Calculated properties

Ni3Co (space group P63/mmc), +1.2% biaxial strain in the (0001) plane / HISS / calculated bandgap: 0.00 eV
Ti2Pt6B (space group Fm-3m), on the lattice of Ti2Co6B / PBEsol / calculated bandgap: 0.00 eV
orthorhombic ReCoSe4 (space group Cmmm) / LDA+U / calculated bandgap: 0.00 eV
ZrS2I2 (space group P-1), +0.5% biaxial strain in the (001) plane / ωB97X / calculated bandgap: 6.79 eV
monoclinic Cd5S3Se2 (space group Cm) / LDA / calculated bandgap: 0.50 eV
CH6N4O4 (space group P21/c), at 2 GPa / HSE06+D3 / calculated bandgap: 3.59 eV
orthorhombic PbTlI3 (space group Cmcm), +3.6% isotropic strain within the (001) plane / HSE06@PBE / calculated bandgap: 2.71 eV [expt.: unstrained PbTlI3 (Cmcm): band gap = 2.3 eV]
1T-SiTe2 / MN15-L / calculated bandgap: 0.00 eV
monoclinic GaCuTe2 (space group Pm), -0.8% isotropic strain within the (001) plane / HSE06+D3(BJ) (remark: doubtful) / calculated bandgap: 0.41 eV [expt.: GaCuTe2 (I-42d): band gap = 1.24 eV (300 K, p-type)]
rhombohedral TiBaO3 / DD-RSH-CAM / calculated bandgap: 5.07 eV [expt.: TiBaO3 (perovskite): band gap = 3.2 eV (approximate, undoped)]
tetragonal CdBa2Se2F2 (space group P-4m2), applied [100]–[001] shear of +1.2% / HSE06 / calculated bandgap: 2.89 eV
rhombohedral LiTePSe (space group R3m) / HSE06 / calculated bandgap: 0.36 eV
rhombohedral Al2PAs (space group R3m), -0.8% isotropic strain within the (10-10) plane / GW (G0W0 from r²SCAN) / calculated bandgap: 2.16 eV
monoclinic PbMg6Ba2Si2 (space group Cm) / HSE06 / calculated bandgap: 0.00 eV
beta-O (space group R-3m) / SCAN0 (remark: doubtful: the cells may be in different spin or electronic states, so their differences needn't come from the stated change) / calculated bandgap: 6.17 eV
tetragonal ZrAgNO (space group P4/mmm), at 5 gigapascals / HSE06 / calculated bandgap: 0.00 eV
triclinic C6H6N4O2 (space group P-1), +3% biaxial strain parallel to (001), zero out-of-plane strain / HSE06+D3 / calculated bandgap: 4.03 eV
monoclinic CuNCO (space group P21/m) / GW (G0W0 from HSE06) / calculated bandgap: 5.18 eV
tetragonal Al3RuNi (space group I4mm) / HSE12s+SOC / calculated bandgap: 0.00 eV
orthorhombic YBO2Se (space group Cmc21), uniaxial strain ε = +2.4% along [010] / r2SCAN / calculated bandgap: 2.83 eV [expt.: unstrained YBO2Se (Cmc21): band gap = 3.45 eV (optical)]
monoclinic C8H4N2 (space group P21/c), at 1.5 gigapascals / SCAN0 / calculated bandgap: 4.92 eV
SrCd3Au4 (space group P3m1) / r2SCAN / calculated bandgap: 0.00 eV
tetragonal PdFr2F5 (space group P4/mmm), -0.5% isotropic strain within the (001) plane / PBEsol / calculated bandgap: 0.00 eV
monoclinic Ga2SrBa (space group P21/m) / r2SCAN / calculated bandgap: 0.00 eV